Ga6AlN2As5 [Cm] (-3.6% uniaxial strain along [010]) was studied in PET-OMAD-S (machine-learned potential), where its average volume per atom equals 18 A^3/atom.
the tantalum vanadium carbide TaV2C2 [Immm] was studied in rVV10, where its average volume per atom equals 12 A^3/atom.
Within r2SCAN+rVV10+SOC, C10H10F6ClN2P [C2/m] is found to have an average volume per atom of 11 A^3/atom.
Within HSE06 hybrid DFT, Bi3Tl3Te5Se [Cm] is found to have an average volume per atom of 35 A^3/atom.
Within DFT (PBEsol), Ta5W4Mo [P4/mmm] (+3% uniaxial strain along [110]) is found to have an average volume per atom of 17 A^3/atom.
Within PET-OMAD-S+D3(BJ) (machine-learned potential), La4Mg4N4SO3 [Cm] (remark: doubtful: it relaxed to a cell whose proportions differ from the given one's by over 8%) is found to have an average volume per atom of 17 A^3/atom.
Within HISS, Sr5Ag [P4/mmm] (+1% biaxial strain in the (100) plane) is found to have an average volume per atom of 49 A^3/atom.
wurtzite cadmium telluride [P63mc] was studied in HSE06 hybrid DFT, where its average volume per atom equals 35 A^3/atom. When CdTe (F-43m) is measured, the volume is 34.01 Å³/atom (diffraction).